DFT results

ZnGa2TeS3 (P2/m); r²SCAN+rVV10; density ρ: 4.52 g/cc; formation energy ΔE_cp relative to the most competing phases: 107 meV atom⁻¹; cohesive energy of the solid: 3.46 eV/atom
BaLaCuTe₃ (Pnma); HSE06, with r²SCAN's spin-orbit correction; theoretical energy gap of the photodiode's absorbing layer: 1.19 eV
Zr₅Ge₄ (P4₁2₁2), (001) surface; r2SCAN meta-GGA; E_surf: 1.8 J/m^2
Zr₂Tc (Cmcm); r2SCAN meta-GGA; net magnetization: 0.0 μB/atom
Ag₂MgGeTe₄ (I4̄); r²SCAN+rVV10; atomic volume: 31 A^3/atom
Li₂MgCdP₂ (P4̄m2); r2SCAN meta-GGA; elastic shear modulus: 43 GPa; Young's modulus (Y): 104 GPa
NaCl-type lanthanum monosulphide; r2SCAN meta-GGA; atomic volume: 26 A^3/atom; vs experiment: volume 24.24 Å³/atom (diffraction)
Zr₂Pd₃P₃ (Pnma), (101) surface; r2SCAN meta-GGA; E_vac − E_F: 4.9 eV